First-principles data

Calculations on B4 zinc monoxide with rev-vdW-DF2 (remark: has imaginary modes) yield a cell volume per atom of 12.1 Å³ per atom. Measurements on ZnO (P63mc) find a volume of 11.90 Å³/atom (298 K, diffraction).
Calculations on the (031) twin grain boundary in monoclinic HfO2 with PBEsol (remark: from thin grains and few k-points, so it can be tenths of an eV off) yield a highest filled level measured from the bulk valence band maximum of 0.21 eV and a lowest empty level relative to the bulk CBM of -0.26 eV.
Calculations on the reaction Ru(EtCp)* + H* → Ru* + EtCpH* on Ru(10-15) (EtCpH: 1-ethylcyclopentadiene) with harmonic transition-state theory on RPBE//rev-vdW-DF2 (remark: the saddle is only one stage's, and another may be higher; DFT didn't follow the whole path) yield a log10 k_fwd (s⁻¹ per site, unit coverages) at 200 °C of -4.5, a log10 k_fwd (s⁻¹ per site, unit coverages) at 300 °C of -1.3, a log10 k_fwd (s⁻¹ per site, unit coverages) at 400 °C of 1.0 and a log10 k_b (s⁻¹ per site, unit coverages) at 300 °C of 5.6.
With ωB97M-V//ωB97X-D3(BJ), we obtain for gaseous GeF2Br (name: bromodifluorogermyl radical) (remark: not checked against measurements) an IE_v of 10.36 eV, an adiabatic ionization energy (AIE) of 9.19 eV, a vertical electron affinity of 2.99 eV, an adiabatic electron affinity of 3.85 eV and a vertical photodetachment energy of the anion of 4.38 eV.
Calculations on the gas-phase reaction BH2OCH(CH2N(CH3)2)(CH3) → BH2OCH(CH2NCH3)(CH3) + CH3 with a collision-limit estimate on CCSD(T)//PBE0-D3(BJ) with Lindemann falloff (remark: not checked against measurements) yield a log10 of an upper bound on the rate constant in s⁻¹ at 300 °C, in 100 Pa of N2 of -8.5.
With PBE0-D3(BJ)//ωB97X-D3(BJ), we obtain for gaseous RhCl2(OH)⁻ (doublet, anion of: dichloro(hydroxo)rhodium) a ΔE_elec (quartet − doublet) of 0.32 eV.
Calculations on Fe on Ga's site in CuAu-ordered GaAlAs2 (P-4m2) (an ordered alloy) with r2SCAN yield a r_min(Fe–As), charge state q = 0 of 2.43 Å, a displacement of Fe from the lattice site in charge state 0 of 0.02 Å, a r_min(Fe–As), charge state q = -1 of 2.43 Å and a displacement of Fe from the lattice site in charge state -1 of 0.01 Å.
With LAK on r²SCAN geometries, we obtain for a Ga atom (neighbours O at 1.82, 1.83 and 1.86 Å; nearest metal Zn at 3.18 Å; 1.84 Å from the defect) at an O vacancy (charge +1; the missing O was bonded to 2 Ga and 1 Zn; nearest metals Ga at 1.8 Å, Ga at 2.0 Å, Zn at 2.5 Å, Zn at 3.1 Å and In at 3.3 Å) in amorphous InGaZnO4 (cooled at 270 K/ps) (remark: a learned potential made the glass; this form is never the stable one in HSE06) a s-channel spin population in the atom's projector augmented-wave sphere of 0.043 electrons, an atomic p spin population (PAW sphere) of 0.060 electrons and a d-orbital spin population in the atom's PAW sphere of 0.007 electrons.
Calculations on the reaction Al(C2H5)3* → Al(C2H5)2* + C2H5* on Al-terminated θ-CuAl2(001) precovered with 2.2 dmap per nm² (1.83 nm² cell, dmap: 1-dimethylamino-2-propoxide) with harmonic transition-state theory on optB88-vdW//rev-vdW-DF2 (remark: the same calculation in rev-vdW-DF2 missed its lab check on clean surfaces' barriers; the layer rearranges into a higher form than its reference, and a lower one may exist; may be too fast, as any rise to the separated fragments isn't counted) yield a base-10 logarithm of the reaction probability per incident gas molecule at 300 °C, if not blocked by the layer of -4.9.
With r2SCAN, we obtain for cleavage fracture on (110) planes in titanium disilicide (Fddd) (C54 structure, axes b < a < c, cut between atomic planes 0.72 Å apart, with Si outermost on both sides) (remark: r2SCAN probably overstates the clean faces' magnetism) a tensile stress across the cleavage plane when rigidly opened by 0.15 Å of 14.6 GPa, a tensile stress across the cleavage plane when rigidly opened by 0.3 Å of 23.6 GPa, a tensile stress across the cleavage plane when rigidly opened by 0.45 Å of 28.6 GPa, a tensile stress across the cleavage plane when rigidly opened by 0.6 Å of 30.7 GPa, a tensile stress across the cleavage plane when rigidly opened by 0.68 Å of 30.9 GPa and a tensile stress across the cleavage plane when rigidly opened by 0.8 Å of 30.5 GPa.
Calculations on the second intermediate in the aqueous cleavage of the Si-N bond of Si(NH2)2(OH)-NHSiH3 (a cluster model of silicon nitride) by HF with HCl (3 further explicit waters, etchant at 1 mol/L, its parts already together, associative path; at this point: adduct) with B3LYP-D4/C-PCM yield an internuclear distance of the scissile Si–N bond to the leaving group of 1.768 Å, an interatomic distance between Si and F in the new bond of 1.706 Å and a new bond–leaving group bond angle of 92 °.
Calculations on a copper dopant on a tungsten site in tungstenite (tungsten(IV) sulfide) (P6_3/mmc) with r²SCAN+rVV10 yield a QTAIM charge of the Cu atom with the defect in the 0 charge state of 0.68 e, a QTAIM charge of the Cu atom with the defect in the -1 charge state of 0.58 e and a QTAIM charge of the Cu atom with the defect in the -2 charge state of 0.58 e.